Simulation summary

Crystal; Symmetry; System; Method; Remark; Theoretical smallest direct gap [eV]; observed
3R-WS2; R3m; +1.5% strain along [1-100], no Poisson relaxation; rev-vdW-DF2; -; 1.760; unstrained WS2 (3R, R3m): smallest direct gap 2.06 eV (77 K, A exciton transition energy, exciton binding not added)
orthorhombic Ga6AlSb3As4; Imm2; -; HSE06; -; 0.877; -
orthorhombic Rb2Cu2STe; Amm2; uniaxially strained by +3% along [010]; EV93; -; 1.734; -
trigonal SiSb4S7; P-3m1; -; rev-vdW-DF2; -; 0.267; -
cubic Hf3N4; I-43d; (110) in-plane biaxial strain of +1.5%; QSGW; -; 2.018; unstrained Hf3N4 (I-43d): band gap 1.8 eV (at an unstated temperature, by x-ray absorption and emission)
rhombohedral HgInPS; R3m; -; HSE06; -; 0.906; -
monoclinic InHCl2; P2_1/m; -; vdW-DF-cx; -; 2.693; -
Kr; Fm-3m; -; r2SCAN+D3(BJ); -; 8.046; Kr (solid, Fm-3m): band gap 11.6 eV (single crystal)
orthorhombic Zn3N2; Fmmm; uniaxially strained by -2.4% along [001]; HSE06; doubtful; 0.897; Zn3N2 (cubic, Ia-3): band gap 1.23 eV (film)
trigonal MgGeZnSe3; P3m1; at a pressure of 0.5 GPa; HSE06; -; 1.567; -
rhombohedral BaMgSeSO8; R3; at a pressure of 10 GPa; HSE06; -; 6.832; -
Zn3P2O8; P-1; -; evGW0@PBEsol; -; 6.364; -
orthorhombic Hg7O3Cl2; Pbcm; (001) in-plane biaxial strain of +1%; r2SCAN; -; 1.232; -
orthorhombic Rb2CdPb; Cmcm; -; PBEsol; doubtful: the gap is so narrow that the bands may be crossed or inverted; 0.295; -
rhombohedral CaIn2S4; R3m; -; LDA; -; 1.119; CaIn2S4 (Fd-3m): band gap 1.98 eV
rhombohedral Sn2Ge5Te7; R-3m; -; HSE06; -; 0.328; -